DFT results

La$_2$FeSn$_4$ (Amm2, No. 38) was studied in r²SCAN, where its largest atomic moment equals 2.65 μB, its magnetisation equals 0.00 T, its size of the spin polarisation at Fermi level equals 0.00 % and its lead of parallel spins over the best other order equals -18 meV per magnetic atom.

Within r2SCAN+U, Li3FeHP2O8 (P-1) is found to have a largest atomic moment of 3.45 μB, a magnetisation of 0.00 T and a lead of parallel spins over the best other order of -1 meV per magnetic atom.

beta1-UK₂F₆ was studied in r2SCAN+rVV10, where its largest atomic moment equals 1.70 μB, its magnetisation equals 0.00 T and its lead of parallel spins over the best other order equals -5 meV per magnetic atom.

In experiments on MnSe2 (P-3m1), the saturation moment per atom is 1.3 μB (monolayer, film, approximate, MBE-grown on GaSe-seeded GaAs). In experiments on MnSe2 (cubic, Pa-3), the ordered moment is 5 μB (for Mn, 4.2 K). Within r²SCAN, 1T-MnSe$_2$ (P-3m1, No. 164) (remark: the magnetic order is undecided) is found to have a largest atomic moment of 3.31 μB, a magnetisation of 0.53 T, a size of the spin polarisation at Fermi level of 98 % and a lead of parallel spins over the best other order of 4 meV per magnetic atom.

La$_2$MgMoO$_6$ (P-1, No. 2) was studied in r2SCAN+U, where its largest atomic moment equals 1.07 μB, its magnetisation equals 0.00 T and its lead of parallel spins over the best other order equals -6 meV per magnetic atom.

Li$_{32}$Ta$_{31}$WO$_{64}$ (Cm, No. 8) was studied in r²SCAN (remark: the magnetic order is undecided), where its largest atomic moment equals 0.40 μB and its magnetisation equals 0.01 T.

Within r²SCAN, hollandite BaRu$_6$O$_{12}$ (P4/n, No. 85) is found to have a largest atomic moment of 0.76 μB, a magnetisation of 0.00 T and a size of the spin polarisation at Fermi level of 0.00 %.

CuAl24B7N32 (P1) was studied in r²SCAN (remark: the magnetic order is undecided), where its largest atomic moment equals 0.63 μB, its magnetisation equals 0.04 T and its lead of parallel spins over the best other order equals 0.0 meV per magnetic atom.

Experiment gives Gd2C (R-3m) a saturation moment per atom of 5.2 μB (anti-CdCl2-type layered rhombohedral, single crystal, 2 K, vibrating sample magnetometry). Within r2SCAN+rVV10, Gd$_2$C (R-3m, No. 166) is found to have a largest atomic moment of 7.09 μB, a magnetisation of 2.60 T, a size of the spin polarisation at Fermi level of 1 % and a lead of parallel spins over the best other order of 41 meV per magnetic atom.

Within r²SCAN, La$_2$Al$_2$Ge (Cmcm, No. 63) (remark: the magnetic order is undecided) is found to have a largest atomic moment of 0.19 μB, a magnetisation of 0.05 T, a size of the spin polarisation at Fermi level of 16 % and a lead of parallel spins over the best other order of 2 meV per magnetic atom.

Within r²SCAN, TiMnGe (P-62m, No. 189) is found to have a largest atomic moment of 3.38 μB, a magnetisation of 0.66 T, a size of the spin polarisation at Fermi level of 21 % and a lead of parallel spins over the best other order of 119 meV per magnetic atom.

Within r²SCAN, Cr3Ir (Pm-3n) is found to have a largest atomic moment of 2.04 μB, a magnetisation of 0.00 T, a size of the spin polarisation at Fermi level of 0.00 % and a lead of parallel spins over the best other order of -231 meV per magnetic atom.

Ni2Ir (Immm) was studied in r2SCAN+rVV10, where its largest atomic moment equals 0.85 μB, its magnetisation equals 0.78 T, its size of the spin polarisation at Fermi level equals 20 % and its lead of parallel spins over the best other order equals 52 meV per magnetic atom.

V$_2$SiO$_5$ (I4$_1$/amd, No. 141) was studied in r2SCANh, where its largest atomic moment equals 1.48 μB, its magnetisation equals 0.00 T and its lead of parallel spins over the best other order equals -113 meV per magnetic atom.

Within r²SCAN, LaCoAl$_3$Si (Pmma, No. 51) (remark: the magnetic order is undecided) is found to have a largest atomic moment of 0.33 μB, a magnetisation of 0.06 T, a size of the spin polarisation at Fermi level of 22 % and a lead of parallel spins over the best other order of 3 meV per magnetic atom.

Within r²SCAN, Tl-2212 (Tl$_2$Ba$_2$CaCu$_2$O$_8$) is found to have a largest atomic moment of 0.43 μB, a magnetisation of 0.00 T, a size of the spin polarisation at Fermi level of 0.00 % and a lead of parallel spins over the best other order of -37 meV per magnetic atom.

BiPuO4 (I41/amd) was studied in r²SCAN, where its largest atomic moment equals 3.23 μB, its magnetisation equals 0.44 T, its size of the spin polarisation at Fermi level equals 89 % and its lead of parallel spins over the best other order equals 56 meV per magnetic atom.

Within r²SCAN, Mn$_2$Fe$_3$Co$_6$Ge (Immm, No. 71) is found to have a largest atomic moment of 3.26 μB, a magnetisation of 2.02 T, a size of the spin polarisation at Fermi level of 99 % and a lead of parallel spins over the best other order of 152 meV per magnetic atom.

Within r²SCAN, VFeCo$_4$Ga$_2$ (P4/mmm, No. 123) is found to have a largest atomic moment of 3.09 μB, a magnetisation of 0.00 T, a size of the spin polarisation at Fermi level of 0.00 % and a lead of parallel spins over the best other order of -14 meV per magnetic atom.

Within r²SCAN, Ti$_{13}$In$_3$ (Amm2, No. 38) (remark: the magnetic order is undecided) is found to have a largest atomic moment of 1.12 μB, a magnetisation of 0.06 T and a size of the spin polarisation at Fermi level of 9 %.

OsAl$_{15}$Bi$_8$As$_8$ (C2, No. 5) was studied in r2SCAN+rVV10 (remark: the magnetic order is undecided), where its largest atomic moment equals 0.46 μB, its magnetisation equals 0.01 T, its size of the spin polarisation at Fermi level equals 88 % and its lead of parallel spins over the best other order equals 0.0 meV per magnetic atom.

Within r2SCAN+U, Zn$_2$FeInTi$_2$(PO$_4$)$_6$ (R3, No. 146) (remark: the magnetic order is undecided) is found to have a largest atomic moment of 4.01 μB, a magnetisation of 0.13 T and a lead of parallel spins over the best other order of 0.0 meV per magnetic atom.

TiVO$_4$ (C2/m, No. 12) was studied in r²SCAN (remark: the magnetic order is undecided), where its largest atomic moment equals 0.77 μB, its magnetisation equals 0.19 T and its lead of parallel spins over the best other order equals 1 meV per magnetic atom.

Ca$_{12}$Fe$_8$Zr$_8$GeSi$_3$O$_{48}$ (I-4, No. 82) was studied in r2SCAN+U, where its largest atomic moment equals 3.78 μB, its magnetisation equals 0.00 T and its lead of parallel spins over the best other order equals -14 meV per magnetic atom.

Experiment gives MnFeGaO4 (spinel, Fd-3m) a saturation moment per atom of 0.119 μB (quenched). Within r2SCAN+U, MnFeGaO$_4$ (Imma, No. 74) is found to have a largest atomic moment of 3.99 μB, a magnetisation of 0.00 T and a lead of parallel spins over the best other order of -120 meV per magnetic atom.

Gd$_3$CuO$_6$ (P-1, No. 2) was studied in r2SCAN+rVV10, where its largest atomic moment equals 6.85 μB, its magnetisation equals 0.00 T and its lead of parallel spins over the best other order equals -4 meV per magnetic atom.

Within r²SCAN, Ce$_7$Ga (Fm-3m, No. 225) (remark: the magnetic order is undecided) is found to have a largest atomic moment of 0.50 μB, a magnetisation of 0.00 T, a size of the spin polarisation at Fermi level of 0.00 % and a lead of parallel spins over the best other order of 0.0 meV per magnetic atom.

PtIn$_8$(PF$_6$)$_7$F$_6$ (P1, No. 1) was studied in r²SCAN (remark: the magnetic order is undecided), where its largest atomic moment equals 0.20 μB and its magnetisation equals 0.01 T.

When Fe0.75Rh0.25 (alloy) is measured, the saturation moment per atom is 2.39 μB (0 K). Fe$_3$Rh (P6$_3$/mmc, No. 194) was studied in r²SCAN, where its largest atomic moment equals 3.08 μB, its magnetisation equals 2.18 T, its size of the spin polarisation at Fermi level equals 57 % and its lead of parallel spins over the best other order equals 81 meV per magnetic atom.

Cr$_2$VO$_6$ (P4$_2$/mnm, No. 136) was studied in r²SCAN, where its largest atomic moment equals 2.01 μB, its magnetisation equals 0.68 T, its size of the spin polarisation at Fermi level equals 100 % and its lead of parallel spins over the best other order equals 51 meV per magnetic atom.

Within r2SCAN+U, Li4Co2Si3O10 (C2/c) is found to have a largest atomic moment of 2.57 μB, a magnetisation of 0.00 T and a lead of parallel spins over the best other order of -1 meV per magnetic atom.

Mg6VO8 (Fm-3m) was studied in r2SCANh, where its largest atomic moment equals 0.78 μB, its magnetisation equals 0.00 T and its lead of parallel spins over the best other order equals -1 meV per magnetic atom.